Calculated properties

formula	symmetry	method	result	lab value
AsCu4KS4	No. 4	DFT (r2SCAN)	volume 19 Å³/atom	volume 19.65 Å³/atom (293 K, diffraction)
Ba4Cl2Ge3S9	No. 173	DFT (PBE)	theoretical least direct gap 2.58 eV	band gap 2.91 eV (hexagonal)